| compound | symmetry | theory | volume [Å³/atom] | experiment |
|---|---|---|---|---|
| SrCaNb₂O₆ | #99 | SevenNet-l3i5 (machine-learned potential) | 13.6 | - |
| NaNbO3 | R3c | MACE-MPA-0 (machine-learned potential) | 12.6 | volume 11.93 Å³/atom (84 K, diffraction) |
| SiAl2 | P-3m1 | PW91 | 15.8 | - |
| alpha-quartz GeO₂ | - | rigid-ion Morse (force field) | 16.6 | volume 13.54 Å³/atom (298 K, diffraction) |